DFT results

With GW (G0W0@HSE06), we obtain for rhombohedral Li₂TlAsI₆ [No. 148] a theoretical VBM–CBM gap of 3.15 eV. With r2SCAN+rVV10, we obtain for monoclinic ordered TaAs₀.₅P₀.₅ [No. 8] an enthalpy of formation of -0.85 eV atom⁻¹. Calculations on orthorhombic ScGaAlN₃ [No. 44] with DFT-HSE06 yield a theoretical VBM–CBM gap of 2.92 eV. Calculations on orthorhombic RhPtZnGa [No. 47] with PET-MAD-S 1.6 (machine-learned potential) yield a wavenumber of the lowest-lying optical phonon at the Brillouin zone centre (negative if imaginary) of 108.5 cm⁻¹. With DFT-HSE06, we obtain for orthorhombic EuLaZnIn [No. 44] a mean atomic volume of 30.0 Å3/atom. With DFT-r2SCAN, we obtain for RbTaF3 [Pm-3m] (-2.25% biaxial strain in the (001) plane, other dimensions held) a mean nearest-neighbour distance of 2.290 Å, a shortest F nearest-neighbour distance of 2.106 Å and a longest F–neighbour distance in the first coordination sphere of 2.154 Å. Calculations on orthorhombic NbAu₂ [No. 71] with DFT-PBEsol yield a mean atomic volume of 16.8 Å3/atom. When NbAu2 (P6/mmm) is measured, the volume is 16.89 Å³/atom (diffraction). With DFT-r2SCAN, we obtain for rhombohedral Mg₃Zn₂S₃Se₂ [No. 160] (-1.5% uniaxial strain along [1-100]) a strain energy per atom of 1.079 meV per atom and a longitudinal stress in uniaxial tension (+) or compression (−) of -0.999 GPa. Calculations on monoclinic K₂AcLuSe₄ [No. 10] with DFT-PBEsol yield a wavenumber of the lowest-lying optical phonon at the Brillouin zone centre (negative if imaginary) of 52.25 cm⁻¹, an average high-frequency dielectric constant of 5.467 and an isotropically averaged refractive index n(λ → ∞) of 2.338. Calculations on tetragonal Cd₂HgZnTe₄ [No. 115] with DFT-r2SCAN (remark: without LO-TO splitting) yield an ω_max(Γ) of 172 cm⁻¹. With DFT-PBEsol, we obtain for monoclinic Na₂LaBiTe₃S [No. 6] an average high-frequency dielectric constant of 9.106 and an isotropically averaged refractive index n(λ → ∞) of 3.018. Calculations on chalcopyrite CuGaTe2 [I-42d] (-3% uniaxial strain along [110]) with PBEsol+D3(BJ) yield a strain energy per atom of 5.802 meV per atom and a longitudinal stress in uniaxial tension (+) or compression (−) of -2.393 GPa. Calculations on RhGa [Pm-3m] (on the lattice of CoGa) with PET-OMat-S (machine-learned potential) (remark: without LO-TO splitting) yield an ω_max(Γ) of 264 cm⁻¹. With PBEsol+SOC, we obtain for V2PtS4Se2 [P3m1] (on the lattice of Sn2PtS4Se2) a total magnetic moment per atom of 0.25 μB per atom. With rVV10, we obtain for Sn3TeS2Se3 [P3m1] a density of states within about 0.2 eV of the Fermi energy of 0.225 states/eV per atom, a VRH shear modulus G of 14.46 GPa, a VRH-averaged elastic modulus E of 37.85 GPa, an elastic constant C11 of 80.32 GPa, an elastic constant C12 of 30.60 GPa and an elastic constant C13 of 19.66 GPa. With HISS+SOC, we obtain for Y2PtN2 [I4/mmm] (remark: doubtful) a theoretical minimum vertical band gap of 0.505 eV. Calculations on monoclinic CaZrHf₂O₇ [No. 5] with PET-MAD-S 1.6 (machine-learned potential) yield a wavenumber of the lowest-lying optical phonon at the Brillouin zone centre (negative if imaginary) of 33.96 cm⁻¹. With DFT-PBEsol, we obtain for hexagonal NiSn [No. 194] a density of states within about 0.2 eV of the Fermi energy of 0.522 states/eV per atom and a ⟨vF⟩ of 6.932 10⁵ m/s. Calculations on rhombohedral CdZrN₂ [No. 166] with DFT (LDA) yield an enthalpy of formation of -1.23 eV atom⁻¹. With HISS, we obtain for tetragonal SrZn₂AlGe [No. 107] a mean atomic volume of 20.5 Å3/atom. With DFT-r2SCAN, we obtain for SrLi2GeS2Se2 [C2] an enthalpy of formation of -1.38 eV atom⁻¹. Calculations on rhombohedral magnesium cyanamide [No. 166] (-3% uniaxial strain along [11-20]) with DFT-PBEsol (remark: doubtful) yield a c-axis κ_lat at 300 K of 28.64 W/m·K. Calculations on NiS [Fm-3m] with SCAN+rVV10 yield a density of states within about 0.4 eV of the Fermi energy of 0.639 states/eV per atom. With DFT-r2SCAN, we obtain for hexagonal LiGaSi [No. 194] an enthalpy of formation of -0.11 eV atom⁻¹.